3R-WS2 (R3m), sheet, 1 layer
functional: DFT-LDA
ionization energy: 5.9 eV
experiment: WS2 (R3m): ionisation energy 5.74 eV (film, 1 layer)

rock-salt MgS (Fm-3m), (001) surface, 7.8 Å film
functional: GGA-PBEsol
ionization energy: 5.6 eV

Zn$_2$STe (R3m), (11$\bar{2}$0) surface, 4.0-Å-thick slab
functional: GGA-PBEsol
ionization energy: 5.7 eV

MgH$_4$ZnO$_4$, two-dimensional structure
functional: GGA-PBE
ionization energy: 3.9 eV

Sn$_2$GeSeTe$_2$ (P3m1), (11$\bar{2}$0) surface, 4.3-Å-thick slab
functional: HSE
ionization energy: 5.1 eV

SnSi3 (Pmn21), (100) surface, 4.0 Å film, hydrogen-capped
functional: r²SCAN
ionization energy: 5.2 eV

Ga$_2$PAs (Pmn2$_1$), (100) surface, 7.9-Å-thick slab
functional: revPBE+D3(BJ)
ionization energy: 5.3 eV

PbSbS2Br (C2/m), (100) surface, 13.7 Å film
functional: PBE0@PBE
ionization energy: 6.2 eV